formula, symmetry, case, theory, volume [Å³ per atom], lab value
monoclinic Mn₃FeP₄, "Pm, no. 6", biaxially strained by +0.75% in the (010) plane, MACE-MPA-0 (machine-learned potential), 11.4, -
Eu3Ga, Fm-3m, -, PBEsol, 27.2, -
monoclinic TaNb₂V₃N₆, "Pm, no. 6", [010] axis strained uniaxially by -1%, PBEsol, 9.5, -
monoclinic WMoO₆, "P2₁/m, no. 11", biaxially strained by +3% in the (001) plane, PBE, 15.0, -
CsCl-type RbBr, Pm-3m, +1.5% uniaxial strain along [110], PBEsol, 34.0, unstrained RbBr (Fm-3m): volume = 40.65 Å³/atom (diffraction)
YbZnS2, R-3m, at 8 GPa, PBE, 17.8, -
rhombohedral BiSbSeTe₂, "R3m, no. 160", biaxially strained by +3.6% in the (0001) plane, PBE+D3(BJ), 31.6, -
trigonal InGaAlP₃, "P3m1, no. 156", biaxially strained by +2.25% in the (112̄0) plane, GFN1-xTB (tight binding), 23.8, -
rhombohedral gallium(III) phosphide, "R3̄m, no. 166", biaxially strained by -0.5% in the (112̄0) plane, PBEsol, 20.0, unstrained GaP (F-43m): volume = 20.24 Å³/atom (diffraction)
triclinic In₂PO₅, "P1̄, no. 2", biaxially strained by -0.5% in the (001) plane, MACE-MPA-0+D3(BJ) (machine-learned potential), 12.7, unstrained In2PO5 (P-1): volume = 12.28 Å³/atom (diffraction)
rhombohedral Hg₅S₄Se, "R3m, no. 160", -, PET-MAD-S 1.6 (machine-learned potential), 26.9, -
lithium niobite (LiNbO₂), -, biaxially strained by -1% in the (112̄0) plane, PBEsol, 9.3, unstrained LiNbO2 (P63/mmc): volume = 9.66 Å³/atom (diffraction)